Simulation summary

[DFT-PBEsol] Rb2MoBr6 in Fm-3m: magnetization M = 0.22 Bohr magnetons per atom
[OFR2] IrRhSi2 in P2_1/m, monoclinic, +1% biaxial strain parallel to (010), zero out-of-plane strain: calculated bandgap = 0.00 eV
[DFT-PBEsol] Cu3AuPd6 in C2, monoclinic, lattice parameters set to Cu3AuAg6 values (remark: doubtful: the average over energy may be far from the value at the Fermi level itself, and can even change the other way): mean density of states in a window of roughly ±0.2 eV centred on EF = 1.170 states/eV per atom
[DFT-HSE06] PtMn in P4/mmm, +1.5% uniaxial strain along [100] (remark: doubtful: the run may have ended in a false, metastable or unconverged electronic or spin state): mean density of states in a window of roughly ±0.4 eV centred on EF = 0.233 states/eV per atom, maximum site-projected spin moment = 4.417 μB [measured: unstrained PtMn (P4/mmm): ordered moment = 4.3 μB (powder, for Mn, 295 K, neutron diffraction)]
[RPA@r2SCAN] In2TeSe in P-6m2, hexagonal: formation energy = -0.49 eV atom⁻¹
[DFT-HSE06] ZnAl4Sb4S in R3m, rhombohedral, lattice parameters set to ZnAl4As4S values: calculated bandgap = 0.81 eV
[DFT-PBEsol] HfMnIrSn in F-43m, cubic (remark: without LO-TO splitting): highest Γ-point phonon frequency = 227 cm-1
[DFT (LDA)] SrZrN2 in R-3m, rhombohedral (remark: doubtful: the gap is so narrow that the bands may be crossed or inverted): calculated bandgap = 0.09 eV